compound; symmetry; system; observed; functional; remark; result
monoclinic Li₅SbO₅; C2/m; -; -; DFT (r2SCAN); -; calculated energy band gap 3.86 eV
In3GeO6; Ia-3; (110) surface; -; DFT (r2SCAN); perhaps lowered by a distortion; surface formation energy 0.39 J m-2
orthorhombic LuMnGa; Pnma; double counting: fixed, bands: r2scan, kelvin: 600; -; r2SCAN+DMFT at 600 K with a fixed double counting; -; "change in resistivity ρ on lowering the assumed scattering rate from Γ to Γ/10 1 %; paramagnetic PF (DMFT, 600 K) 0.1 μW/(cm K²); electronic thermal conductivity κe in the paramagnetic state at 600 K from DMFT 6.5 W/m-K"
half-Heusler TiPtGe(100); F4̄3m; -; -; DFT (r2SCAN); -; surface formation energy 2.17 J m-2
tetragonal Tl₂Ca₂Pb₂Mg₃Ge₄Se₁₆; I4̄2d; temperature: 300; -; DFT (r2SCAN); -; "lattice thermal conductivity along the most conductive direction at 300 K (BTE, r2SCAN) 0.33 W/m-K; directionally averaged lattice thermal conductivity κl at 300 K for a monoisotopic composition (Peierls–Boltzmann equation, r2SCAN) 0.32 W/m-K; Γ_4ph/Γ_total of heat-carrying phonons at 300 K (r2SCAN, BTE) 17.0 %; cutoff MFP giving half of the total lattice thermal conductivity at 300 K by the BTE with the r2SCAN meta-GGA 19.1 nm; lattice contribution to the thermal conductivity along a at 300 K (Boltzmann transport, r2SCAN functional) 0.33 W/m-K; κ_lat,b (300 K, BTE, r2SCAN) 0.33 W/m-K"
Zn3AsP; I41/acd; temperature: 300; -; Boltzmann equation in r2SCAN+rVV10; -; average frequency-normalised phonon broadening at 300 K from r2SCAN including dispersion interactions 19.9 %
tetragonal AgCdSCl(100); P4/mmm; -; -; DFT (r2SCAN); -; surface formation energy 0.69 J m-2
rhombohedral Gd₇Mo₇O₃₀; R3̄; temperature: 300; -; r2SCAN+U; without scattering by spins; "largest principal value of the r2SCAN+U BTE lattice thermal conductivity tensor at 300 K 1.63 W/m-K; r2SCAN+U BTE mean phonon thermal conductivity at 300 K neglecting phonon-isotope scattering 1.63 W/m-K; κph,a (300 K, r2SCAN+U BTE) 1.63 W/m-K; lattice thermal conductivity along the b axis at 300 K (BTE, r2SCAN+U) 1.63 W/m-K; phonon thermal conductivity in the c direction at 300 K from the BTE with r2SCAN+U force constants 1.62 W/m-K"
orthorhombic K₃NiO₄; Fmm2; -; -; r2SCAN+U; -; "modulus of rigidity 18 GPa; Young's modulus of elasticity 45 GPa"
BaZn2As2; P-3m1; -; -; DFT (r2SCAN); -; formation energy from the elements -0.80 eV/atom
orthorhombic PdSi₃P₄; Pmn2₁; -; -; DFT (r2SCAN); -; "D_calc 3.58 g cm⁻³; E_coh 4.21 eV/atom"
CuFe2PtO4; R-3m; -; -; r2SCAN+U, with independent particles; -; "extinction coefficient k of the film at 365 nm 1.66; n (film, λ = 365 nm) 2.46"
monoclinic K₄Cu₂O₃; C2/c; -; -; r2SCAN+U; -; formation energy from the elements -1.14 eV/atom
hexagonal In₃MoS₂; P6̄m2; -; -; r2SCAN+rVV10; -; "D_calc 6.26 g cm⁻³; E_coh 3.80 eV/atom; density of states at the Fermi level 0.267 per eV per atom"
hexagonal PaUTi; P6̄m2; -; -; DFT (PBEsol); -; calculated energy band gap 0.00 eV
cubic CoPt₃; Pm3̄m; -; -; r2SCAN, quasi-harmonic to first order; -; "direction-averaged linear expansion coefficient αL(300 K) computed with the r2SCAN functional 9.5 ×10⁻⁶ K⁻¹; average linear thermal expansion coefficient from 300 to 1000 K calculated with r2SCAN 9.8 ×10⁻⁶ K⁻¹; mode-averaged Grüneisen parameter at 300 K calculated with the r²SCAN functional 2.44; (∂P/∂T)_V at 300 K (r2SCAN) 6.83 MPa/K"
orthorhombic La₂Cu₂O₅; Pbam; -; -; r2SCAN+U; -; calculated Eg (direct) 1.86 eV
YbMg5Pd; Cmcm; spin-orbit: if heavy; -; Ziman's formula (on r2SCAN's electron-phonon coupling, with PBEsol's spin-orbit correction); -; relative increase in electron-phonon resistivity with temperature at 300 K in r²SCAN (spin-orbit correction included, if any) 0.364 % per K
rhombohedral Ba₆PtHf₅O₁₈(101̄4); R3̄m; -; -; DFT (r2SCAN); -; valence band maximum below the vacuum level 3.70 eV
β-NaFeO2-type magnesium silicon nitride(100); -; -; -; DFT (r2SCAN); -; valence band maximum below the vacuum level 4.91 eV
trigonal calcium magnesium nitride; P3̄m1; -; band gap 3.25 eV (powder, optical reflectance); evGW0; -; calculated energy band gap 3.92 eV
trigonal ScSiSe₃; P3̄1m; -; -; r2SCAN+rVV10; -; formation energy from the elements -1.21 eV/atom
Rb2Se5; P212121; -; -; G0W0 with spin-orbit coupling; -; calculated energy band gap 1.97 eV
monoclinic lead orthoarsenate; P2₁/c; -; formation enthalpy -1780.2 kJ/mol, or -1.4193 eV/atom (298 K); DFT (r2SCAN); -; formation energy from the elements -1.45 eV/atom
rhombohedral Rb₂GdYS₄; R3̄m; -; -; hybrid DFT (HSE06); -; calculated Eg (direct) 3.28 eV
hexagonal MgHf₂N₃; P6₃/mmc; -; -; r2SCAN, for the best-conducting or the mean polarisation; above a zero of ε1 at 1.37 eV that is too damped to count; lowest plasmon excitation energy (polarization-averaged or polarized along the best-conducting direction) 15.83 eV
cubic Ba₄GeAs₄; P4̄3n; temperature: 300; -; DFT (r2SCAN); -; κL along c at 300 K (r2SCAN-BTE) 1.26 W/m-K
trigonal Bi₆CdTe₄; P3̄m1; -; -; r2SCAN+rVV10; -; incompressibility 33 GPa
orthorhombic CsBaVO₄(001); P2₁2₁2₁; -; -; DFT (r2SCAN); -; surface formation energy 0.44 J m-2
rhombohedral (Se₆)(Te₃Se₃); R3; -; -; hybrid DFT (HSE06); -; "calculated Eg (direct) 1.89 eV; calculated band-gap energy (incl. SOC) 1.65 eV"
orthorhombic palladium(IV) oxide(110); Pnnm; -; -; r2SCAN+rVV10; -; surface formation energy 1.50 J m-2
vacancy-ordered double perovskite cesium hexachlorotellurate(IV); Fm3̄m; -; -; HSE06 with spin-orbit coupling where it matters; -; effective mass of electrons 0.84 m₀